DFT results

[r2SCAN] zinc blende CdSe (remark: without LO-TO splitting): maximum zone-center phonon frequency (no LO-TO splitting) = 163 cm^-1; vs observed: zone-centre TO phonon 169 cm⁻¹ (zincblende, 300 K)
[MS2] wurtzite GaAs, +3.6% [0001] uniaxial strain, lateral dimensions fixed (remark: without LO-TO splitting): maximum zone-center phonon frequency (no LO-TO splitting) = 266 cm^-1; vs observed: GaAs (P63mc): highest zone-centre phonon 267 cm⁻¹ (nanostructure, Raman scattering at room temperature)
[MACE-MPA-0 (machine-learned potential)] trigonal SnGe3Si8 (P3m1) (remark: without LO-TO splitting): maximum zone-center phonon frequency (no LO-TO splitting) = 414 cm^-1
[Stillinger-Weber (force field)] CdZnSe2 (R3m), +2% biaxial strain in the (0001) plane (remark: without LO-TO splitting): maximum zone-center phonon frequency (no LO-TO splitting) = 310 cm^-1
[MACE-MPA-0 (machine-learned potential)] Pt5ZnSi (P4/mmm) (remark: without LO-TO splitting): maximum zone-center phonon frequency (no LO-TO splitting) = 349 cm^-1
[vdW-DF2] hexagonal TiPBr (P-6m2), (0001)-plane biaxial strain: -1.5% (remark: without LO-TO splitting): maximum zone-center phonon frequency (no LO-TO splitting) = 410 cm^-1
[GFN1-xTB (tight binding)] 2H-WSe2 (P63/mmc), -2.4% uniaxial strain along [0001] (remark: without LO-TO splitting): maximum zone-center phonon frequency (no LO-TO splitting) = 312 cm^-1; vs observed: unstrained WSe2 (P63/mmc): highest zone-centre phonon 310 cm⁻¹ (resonant Raman scattering)
[SevenNet-l3i5 (machine-learned potential)] cubic Si3C5 (P-43m), (001)-plane biaxial strain: -1.5% (remark: without LO-TO splitting): maximum zone-center phonon frequency (no LO-TO splitting) = 863 cm^-1